DFT results

* GaBP2 (P-4m2): DFT-PBE V/N 15.9 Å3/atom
* cubic double perovskite barium magnesium tungstate, at 2.5 GPa: BLYP V/N 14.0 Å3/atom; vs measured: Ba2MgWO6 (Fm-3m) at ambient pressure: volume 13.32 Å³/atom (diffraction)